Computed values

TaTi2Si3 (space group P2/m); DFT-r2SCAN; volume: 14.9 Å³ per atom
InAlSe$_3$ (space group R3m); rVV10; volume: 26.5 Å³ per atom
Fe$_{12}$SiGe$_3$ (space group Pm$\bar{3}$m); MS2 (remark: doubtful: the cells may be in different spin or electronic states, so their differences needn't come from the stated change); volume: 11.1 Å³ per atom
K2LiBP2 (space group #12); MACE-MPA-0 (machine-learned potential); volume: 24.2 Å³ per atom
ScAgTe$_2$ (space group P$\bar{3}$m1); DFT-r2SCAN; volume: 26.5 Å³ per atom
Tl$_2$SnF$_2$Cl$_4$ (space group C2/m); r2SCAN+rVV10; volume: 24.2 Å³ per atom
LaCuAl$_3$ (space group Fmm2); SG4; volume: 19.2 Å³ per atom
LaCoAl (space group C2/m); SevenNet-0 (machine-learned potential); volume: 20.1 Å³ per atom
Mg6Zn2Se5STe2 (space group Fmm2); SevenNet-0 (machine-learned potential); volume: 27.2 Å³ per atom
BaCaSi (space group Pnma); MACE-MPA-0+D3(BJ) (machine-learned potential); volume: 31.6 Å³ per atom
Sc$_4$CS$_3$ (space group Cmmm); DFT-r2SCAN; volume: 16.5 Å³ per atom
Zn$_3$Se$_2$Te (space group P6$_3$mc); DFT-r2SCAN; volume: 24.7 Å³ per atom
NbW$_6$Al (space group C2/m); PET-MAD-S 1.6 (machine-learned potential); volume: 16.0 Å³ per atom
SiO2 (space group I41/amd); DFT-PBEsol; volume: 8.6 Å³ per atom [observed: SiO2 (P3221): volume 12.56 Å³/atom (298 K, diffraction)]
Sn$_2$Cd$_2$PbSeTe$_4$ (space group Cmmm); DFT-r2SCAN; volume: 30.3 Å³ per atom
YBi$_3$Mo$_4$N$_{12}$ (space group C2); DFT-PBEsol; volume: 15.4 Å³ per atom